Computed values

Zn8Se2Te3S3 (Pm) by DFT (PBE) → hole effective mass (harmonic mean over directions) 0.238 mₑ, energy of mixing ΔE_mix (reference states: Zn4SeTe3 and Zn4SeS3, both in space group R3m) 32.34 meV per atom
Bi2Sb4Te9, neutral Sb-on-Te antisite (site 3 of 9) in a sheet, 30-atom cell, chemical potentials of the pure elements by PBE+D3(BJ) (remark: doubtful: it includes the strain energy of another functional's geometry) → formation enthalpy 1.14 eV
LiInS2, (11-20) thin film, about 8 Å thick, orientation given in the ordered crystal's axes, with oxygen in place of the outermost sulfur by DFT (PBEsol) → VBM depth below vacuum 5.81 eV
IrCo2Ni3Al6 (I4/mmm) by LAK → N(E) within ~0.4 eV of E_F 0.292 states/eV per atom, spin polarization P close to the Fermi level 12.15 %, largest local spin magnetic moment μ_spin 1.239 μ_B
W3MoSi8 (P2/m), neutral Si vacancy (site 1 of 4), 24-atom cell by DFT (PBEsol) → avg. 1NN radial relaxation around the defect (+ outward, − inward) -0.026 angstrom, maximum change in position of a host atom 0.121 angstrom
In2AlPAs2 (Cm) by DFT (PBE) → separation of the closest pair of atoms 2.377 angstrom
PbSn3O8 (Cmmm), neutral Sn vacancy (site 1 of 2), supercell size: 24 atoms by DFT (PBEsol) → total magnetization of the cell 4 μ_B, largest local spin magnetic moment μ_spin 0.542 μ_B
BiSb3Se3Te3 (Cm) by PET-OMAD-S+D3(BJ) (machine-learned potential) (remark: without LO-TO splitting) → highest optical phonon frequency at Γ 179 cm^-1
orthorhombic GeSe, isolated sheet, 1-layer slab by DFT-LDA → E_vac − E_CBM 3.56 eV; vs experiment: GeSe (Pnma): electron affinity 4.27 eV (ionisation energy less the band gap)
ε-FeSi-type NiSi(110) slab, film thickness 9.5 Å by DFT (PBEsol) → surface energy 1.27 J/m^2
PbCdTe2 (R-3m) by PET-MAD-S 1.6 (machine-learned potential) (remark: without LO-TO splitting) → highest optical phonon frequency at Γ 113 cm^-1
ThCr2Si2-type SrCo2P2(101) slab, film thickness 7.1 Å by DFT (PBE) → vacuum work function 4.15 eV
TaVH(010) slab (Cm), film thickness 6.4 Å by PET-OMAD-S (machine-learned potential) → surface energy 2.56 J/m^2
AlIn3P2Sb2 (Cm) by DFT (PBE) → ρ_calc 4.756 g cm⁻³, avg. NN distance r_NN 2.565 angstrom, a-axis lattice constant 14.50 angstrom, cell parameter along the b axis 4.380 angstrom, unit-cell parameter c 7.555 angstrom, angle β between the conventional lattice vectors a and c 99.83 degrees
ordered Sn0.4Si0.6C (P3m1) by DFT (PBE) → a-axis lattice constant 3.297 angstrom, unit-cell parameter c 13.60 angstrom, ρ_calc 4.953 g cm⁻³, avg. NN distance r_NN 1.963 angstrom, average bond length from C to its 4 closest atoms 2.029 angstrom
Ti4AlN3 (P63/mmc) by optB88-vdW → computed highest occupied to lowest unoccupied eigenvalue gap 0.000 eV
TiWSi4(110) slab (F222), film thickness 6.0 Å by DFT-LDA → avg. NN distance r_NN 2.431 angstrom, film thickness t from the outermost nuclear positions 5.471 angstrom, separation of the closest pair of atoms 2.349 angstrom
ZrNbCN (R3m), (11-20) surface, 9.6 Å film by DFT (PBEsol) → surface energy 2.95 J/m^2
GeS2 (P4_2/nmc), isolated sheet, 3-layer stack by PBE+D3(BJ) → VBM depth below vacuum 5.62 eV
WMoP2Cl2 (P3m1), under +2.25% of biaxial strain in the (0001) plane by PBE+D3(BJ) → a-axis lattice constant 3.194 angstrom, unit-cell parameter c 12.22 angstrom
gray antimony (Sb), (0001) face, film thickness 11.0 Å by DFT-LDA (remark: doubtful: the k-mesh, or the interpolation on it, may be too coarse) → vacuum work function 4.64 eV; vs experiment: Sb (R-3m): work function 4.55 eV (polycrystal, preferred literature value)
SnSi5Ge5C (Pm) by GFN1-xTB (tight binding) → N(E) within ~0.4 eV of E_F 0.147 states/eV per atom
In3Sn (Cmmm) by r2SCAN meta-GGA (remark: doubtful) → N(E) within ~0.4 eV of E_F 0.436 states/eV per atom
Zn4TeSe2S (P-42m) by DFT (PBEsol) → incompressibility 64 GPa